r²SCAN gives hexagonal Ru19La5P12 [P-62m, No. 189] an electrons per atom (filled shells, P 3p) of 3.3 and a band centre from the Fermi level (filled shells, P 3p) of -4.88 eV. r²SCAN+rVV10 gives orthorhombic Pb6O10BN [Pmmn, No. 59] an electrons per atom (filled shells, Pb 6s) of 1.7, a band centre from the valence band top (filled shells, Pb 6s) of -5.71 eV, an electrons per atom (filled shells, Pb 6p) of 1.1, a band centre from the valence band top (filled shells, Pb 6p) of -2.60 eV, an electrons per atom (filled shells, B 2p) of 1.1 and a band centre from the valence band top (filled shells, B 2p) of -4.37 eV. r²SCAN gives tetragonal Pd9Hf2Mg [P4/mmm, No. 123] a resistivity times mean free path along worst axis of 32.5 ×10⁻¹⁶ Ω m². r²SCAN+rVV10 predicts that CaLaTe2 [P4/mmm] has a mean Bader charge (Ca) of 1.44 e, a mean Bader charge (La) of 1.54 e and a mean Bader charge (Te) of -1.49 e. r²SCAN predicts that Y3Pd7Ge4 [C2/m] has an interband ε2 (0.5 eV) of 79, an interband ε2 (0.75 eV) of 58, an interband ε2 (1 eV) of 35, an interband ε2 (1.25 eV) of 24, an interband ε2 (1.5 eV) of 20 and an interband ε2 (2 eV) of 16. HSE06 gives monoclinic OsMnRaO6 [C2, No. 5] a calculated band gap of 1.6 eV. r²SCAN gives orthorhombic Ga2Ta5Sb [Fmmm, No. 69] a mean Bader basin volume (Ta) of 16.6 Å³, a mean Bader basin volume (Ga) of 16.5 Å³ and a mean Bader basin volume (Sb) of 22.4 Å³. r²SCAN+rVV10 gives C12H17NO3 [P-1] a hole mass (at 16° from [110]) of 46 m_e. r²SCAN predicts that rhombohedral ZnPtPdLa [R3m, No. 160] has a mean Bader charge (La) of 1.61 e, a mean Bader charge (Pd) of -0.73 e, a mean Bader charge (Pt) of -1.21 e and a mean Bader charge (Zn) of 0.33 e. r²SCAN gives hexagonal GaAuHf4C2 [P-6m2, No. 187] a volume of 16 Å³/atom. r²SCAN+rVV10 predicts that monoclinic In2Rb2Sb3 [P21/c, No. 14] has a volume of 37 Å³/atom. Experiment gives In2Rb2Sb3 (P21/c) a volume of 36.50 Å³/atom (293 K, diffraction). r²SCAN gives trigonal ScBaTlF6 [P312, No. 149] a volume of 20 Å³/atom. r²SCAN predicts that La2Rh4IrB4 [Fmmm] has a colour CIELAB (L*) of 77, a colour CIELAB (a*) of 0.00, a colour CIELAB (b*) of 8 and a colour CIELAB (C*) of 8. r²SCAN+rVV10 predicts that Zr5Te8 [C2/m] has a states at the Fermi level per eV per atom of its element (Zr 4d) of 0.93, a states at the Fermi level per eV per atom of its element (Te 5s) of 0.005 and a states at the Fermi level per eV per atom of its element (Te 5p) of 0.095. r²SCAN+rVV10 shifted to the HSE06 gap gives tetragonal MnCsAs [P4/nmm, No. 129] a refractive index at long wavelengths of 2.75, an electronic permittivity of 7.58, a refractive index at 589 nm of 3.28, a birefringence at long wavelengths of 0.199, a birefringence at 589 nm of 0.362 and an onset of direct absorption at 1 per μm of 1.79 eV. r²SCAN predicts that rhombohedral AuPd2RhSc4 [R-3m, No. 166] has an absorption of a small sphere in water (400 to 700 nm) of 29 μm²/μm³ and an absorption of a small sphere in water (700 to 1350 nm) of 6.6 μm²/μm³. r²SCAN+rVV10 predicts that orthorhombic SnAgLaSe3 [Cmcm, No. 63] has an electrons per atom (filled shells, Ag 4d) of 9.7, a band centre from the valence band top (filled shells, Ag 4d) of -4.05 eV, an electrons per atom (filled shells, La 5d) of 1.9, an electrons per atom (filled shells, La 4f) of 0.2, a band centre from the valence band top (filled shells, La 4f) of -1.23 eV and an electrons per atom (filled shells, Sn 5s) of 1.9. r²SCAN+U predicts that trigonal PuSrTlBr6 [P-31c, No. 163] has a formation energy of -1.9 eV/atom. r²SCAN gives ScPtIn [Pnma] an interband ε2 (0.5 eV) of 50, an interband ε2 (0.75 eV) of 49, an interband ε2 (1 eV) of 38, an interband ε2 (1.25 eV) of 27, an interband ε2 (1.5 eV) of 23 and an interband ε2 (2 eV) of 17. r²SCAN gives orthorhombic CsIOF4 [Pnma, No. 62] an elastic constant (C11) of 16.3 GPa, an elastic constant (C12) of 9.8 GPa, an elastic constant (C13) of 9.0 GPa, an elastic constant (C22) of 22.0 GPa, an elastic constant (C23) of 9.1 GPa and an elastic constant (C33) of 29.6 GPa. r²SCAN+rVV10 gives monoclinic Bi3SbTe2 [C2/c, No. 15] a plasma frequency of 6.84 eV, a rms Fermi velocity of 9.24 ×10⁵ m/s, a resistivity times mean free path of 10.6 ×10⁻¹⁶ Ω m², a lowest plasma frequency of 5.60 eV, a highest plasma frequency of 7.80 eV and a resistivity times mean free path along best axis of 8.55 ×10⁻¹⁶ Ω m². r²SCAN + SOC predicts that tetragonal Ti4CaO9 [P4/n, No. 85] has a valence spin splitting of 0.00 meV, a valence spin splitting coefficient α of 0.00 eV Å, a conduction spin splitting of 0.00 meV and a conduction spin splitting coefficient α of 0.00 eV Å. r²SCAN+rVV10 gives monoclinic Hf2RbBr9 [P2/c, No. 13] a formation energy of -1.7 eV/atom. r²SCAN gives orthorhombic IrMgSb [Pnma, No. 62] a volume of 19 Å³/atom. r²SCAN+U predicts that BiNiO3 [R-3] has an elastic constant (C11) of 219 GPa, an elastic constant (C12) of 130 GPa, an elastic constant (C13) of 104 GPa, an elastic constant (C33) of 166 GPa, an elastic constant (C44) of 59.3 GPa and an elastic constant (C14) of 1.0 GPa. r²SCAN shifted to the HSE06 gap + SOC gives orthorhombic BiMgBa2As [Cmc21, No. 36] a refractive index at 589 nm (along a) of 3.52, a refractive index at 589 nm (along b) of 3.78 and a refractive index at 589 nm (along c) of 3.80. r²SCAN+rVV10 predicts that rhombohedral NiTe (nickel(II) telluride) [R-3m, No. 166] has a permittivity at 633 nm (ε1) of -11 and a permittivity at 633 nm (ε2) of 12. r²SCAN shifted to the HSE06 gap predicts that AgS2 [Cc] has a refractive index at 589 nm (nearly perpendicular to the ab plane) of 2.52, a refractive index at 589 nm (along b) of 2.91 and a refractive index at 589 nm (at 5° from a) of 2.92. HSE06 predicts that monoclinic PaCe2Li3Se6 [C2/m, No. 12] has a calculated band gap of 0.0 eV. r²SCAN+rVV10 predicts that C13H15N3S [Cc] has a mean Bader basin volume (C) of 10.1 Å³, a mean Bader basin volume (H) of 6.3 Å³, a mean Bader basin volume (N) of 12.5 Å³ and a mean Bader basin volume (S) of 25.9 Å³. r²SCAN+U+rVV10 predicts that tetragonal FeHgCs2Br6 [I4/mmm, No. 139] has an electron density of states mass of 0.46 m_e, an effective density of conduction states at 300 K of 7.8e+18 per cm³, a distance to the next conduction band of its spin of 3.38 eV, a distance to the conduction bottom of the other spin of 0.33 eV, a hole mass of 0.81 m_e and a hole density of states mass of 1.8 m_e. r²SCAN predicts that tetragonal Sn2InMg2 [P4/mbm, No. 127] has a permittivity at 633 nm (ε1) of -32 and a permittivity at 633 nm (ε2) of 43.